Calculated properties

Formula & Space group & System & experiment & Theory & Result \\
\hline
tetragonal ordered W$_{0.5}$Mo$_{0.5}$Si$_2$ & P4/mmm & substitutional vanadium on the tungsten site, 1/4 substitution & - & GGA-PBE & cell length a 3.212 Å; cell length c 7.871 Å; ⟨d$_{NN}$⟩ (dopant site, 10-fold coordination) 2.593 Å; relative change in volume per atom -0.755 % \\
rhombohedral C & R$\bar{3}$m & ultrathin sheet, number of layers: 5 & C (graphene, P63/mmc): work function = 4.46 eV (monolayer, threshold X-PEEM) & DFT-LDA & WF 4.7 eV \\
monoclinic WMoC(001) slab & P2$_1$/c & 12.2 Å thick film & - & r2SCAN+rVV10 & mean density of states in a window of roughly ±0.2 eV centred on E$_F$ 0.567 states/eV per atom \\
LiAg2Cd & P4/mmm & (110) surface, 4.5 Å film & - & GGA-PBEsol & mean nearest-neighbor separation 2.788 Å; extent of the slab's atomic coordinates along the surface normal 3.114 Å; min. internuclear distance 2.768 Å \\
monoclinic MgSiO$_3$ & C2/m & - & MgSiO3 (enstatite, Pbca): formation enthalpy = -1548.9 kJ/mol (298 K) & MACE-MPA-0 (machine-learned potential) & ΔE$_f$ -2.9 eV atom⁻¹ \\
monoclinic Ni$_3$Sn$_2$Sb$_2$(001) slab & C2/m & 5.0 Å thick film & - & r2SCAN meta-GGA & WF 4.6 eV \\
orthorhombic ordered Ba$_{0.5}$Sr$_{0.5}$HfO$_3$ & Cmmm & - & - & r2SCAN meta-GGA & ΔE$_f$ -3.6 eV atom⁻¹ \\
tetragonal VCoB$_2$ & I$\bar{4}$m2 & - & - & GGA-PBEsol & cell length a 2.956 Å; cell length c 15.07 Å; ρ$_{calc}$ 6.633 g/cm³; mean nearest-neighbor separation 1.958 Å; min. internuclear distance 1.796 Å \\